Simulation summary

Within DFT-r2SCAN, a neutral Br monovacancy (V_Br) in a sheet of TiPBr (36-atom cell) is found to have a theoretical max. energy gap near EF of 1.278 eV and a theoretical ε(lowest unoccupied) − ε(highest occupied) of 0.000 eV. Within DFT-r2SCAN, Sn2PtS5Se (P3m1) is found to have a theoretical max. energy gap near EF of 0.807 eV and a theoretical ε(lowest unoccupied) − ε(highest occupied) of 0.807 eV. Within DFT-HSE06, As at the Se position (As_Se) in a sheet of WSeS (14.3% As) (remark: doubtful: the k-mesh, or the interpolation on it, may be too coarse) is found to have a theoretical max. energy gap near EF of 1.990 eV, a total spin moment per cell of 1 μ_B and a highest spin moment of any atom of 0.109 μ_B. A neutral Sb vacancy in GeBiSbTe4 (R3m) (28-atom cell) was studied in rVV10, where its theoretical max. energy gap near EF equals 0.239 eV and its theoretical ε(lowest unoccupied) − ε(highest occupied) equals 0.000 eV. In the lab, undoped GeBiSbTe4 (trigonal, R-3m) shows a band gap of 0.2 eV. Within HSE06@PBE, rutile SnO2 (P42/mnm) is found to have a theoretical max. energy gap near EF of 2.390 eV and a theoretical ε(lowest unoccupied) − ε(highest occupied) of 2.390 eV. When it is measured, the optical gap is 3.63 eV (powder, diffuse reflectance). Within DFT-r2SCAN, Al₃GaN₄ (P4̄3m) is found to have a theoretical max. energy gap near EF of 3.992 eV and a theoretical ε(lowest unoccupied) − ε(highest occupied) of 3.992 eV. In experiments on Al0.75Ga0.25N (alloy, wurtzite, P63mc), the band gap is 5.25 eV (film, 300 K, deep-UV photoluminescence). Mo₃SSe₄Te (Cm) was studied in PBE+D3(BJ), where its theoretical max. energy gap near EF equals 0.732 eV and its theoretical ε(lowest unoccupied) − ε(highest occupied) equals 0.732 eV. S at the N position (S_N) (site 2 of 4) in Ga₅InN₆ (R3) (1 in 12) was studied in DFT-PBE, where its theoretical max. energy gap near EF equals 1.013 eV and its theoretical ε(lowest unoccupied) − ε(highest occupied) equals 0.000 eV. A neutral Hf-on-Ge antisite in HfTiGe2O8 (Immm) (36-atom cell) was studied in DFT-r2SCAN, where its theoretical max. energy gap near EF equals 2.277 eV and its theoretical ε(lowest unoccupied) − ε(highest occupied) equals 2.277 eV. Within DFT-PBE, a neutral Se monovacancy (V_Se) in wurtzite ZnSe (P6₃mc) (36-atom cell) is found to have a theoretical max. energy gap near EF of 1.458 eV and a theoretical ε(lowest unoccupied) − ε(highest occupied) of 1.458 eV. When undoped ZnSe (wurtzite, P63mc) is measured, the band gap is 2.8 eV (300 K, direct). Within rSCAN, SnGe3SSe3 (Pm) is found to have a theoretical max. energy gap near EF of 0.958 eV and a theoretical ε(lowest unoccupied) − ε(highest occupied) of 0.958 eV. Mo₂SSe₃ (P3̄m1) was studied in HSEsol, where its theoretical max. energy gap near EF equals 1.090 eV and its theoretical ε(lowest unoccupied) − ε(highest occupied) equals 1.090 eV.